Crystal  Space group  Case  Functional  Remark  Atomic volume [Å³ per atom]  observed
CoPt₆In  P4/mmm  -  r²SCAN  not the ground state  15.4  -
Cd₃Al₂P₄  C2/c  -  rMS-RPBEl  -  22.6  -
Sb₄As₂SeS₂  P1  P1 ordered phase  GGA-PBEsol  -  25.6  -
beryllium silicon nitride  Pca2₁  -  r²SCAN  -  8.6  BeSiN2 (Pna21): volume = 8.36 Å³/atom (diffraction)
Ba₃Ga₄Ge₂  C2/m  (001)-plane biaxial strain: +1.5%  r²SCAN  -  28.8  -
IrMoO₅  Amm2  under 6 GPa  GGA-PBEsol  -  12.6  -
RhAs  Pnma  -  r²SCAN  -  15.6  volume = 15.09 Å³/atom (diffraction)
InV₄Cu₃O₁₂  Im3̄  -  PET-OMat-S (machine-learned potential)  -  10.2  -
Nb₂RuAg₃  P6₃/mmc  -  PET-OMat-S (machine-learned potential)  -  17.5  -
rock-salt gallium(III) nitride  -  (110)-plane biaxial strain: +1.5%  r2SCAN+rVV10  -  9.5  unstrained GaN (P63mc): volume = 11.52 Å³/atom (diffraction)
Co₂AgSn₄  R3̄m  -  r²SCAN  -  19.5  -
Heusler MnIr₂Ga  -  -  r²SCAN  -  13.9  -
Cu₅AgNi₂  I4/mmm  -  EAM (force field)  -  12.5  -
Hf₄SnS₇Se₃  P3m1  [112̄0] axis strained uniaxially by +0.8%  HSE06+D3  -  23.9  -
Ag2Sb2MnSe6  C2  C2 order with 44% unlike pairs  r²SCAN  -  24.0  -
LiLu2NbO6  P21/c  -1.6% biaxial strain in the (010) plane  SevenNet-l3i5 (machine-learned potential)  -  11.8  -